Volume: theory against experiment

GdMg3 (Fm-3m)
- calculated, r2SCAN+rVV10: 24.45 Å³/atom
- calculated, GGA-PBE: 24.88 Å³/atom
- calculated, r²SCAN: 24.69 Å³/atom
- measured: 24.41 Å³/atom (diffraction)

Ca2Hf7O16 (R-3)
- calculated, r2SCAN+rVV10: 12.09 Å³/atom
- calculated, HSE06: 12.2 Å³/atom
- calculated, r²SCAN: 12.18 Å³/atom
- calculated, PBE0: 12.21 Å³/atom
- calculated, GGA-PBEsol: 11.95 Å³/atom
- measured: 12.21 Å³/atom (diffraction)

CaUMo4O16 (P2/c)
- calculated, r²SCAN: 14.32 Å³/atom
- measured: 14.25 Å³/atom (diffraction)

ScTe (P63/mmc)
- calculated, GGA-PBE: 25.49 Å³/atom
- calculated, GGA-PBEsol: 24.35 Å³/atom
- calculated, MS2: 25.01 Å³/atom
- calculated, r²SCAN: 25.4 Å³/atom
- calculated, LDA: 23.5 Å³/atom
- measured: 24.71 Å³/atom (293 K, diffraction)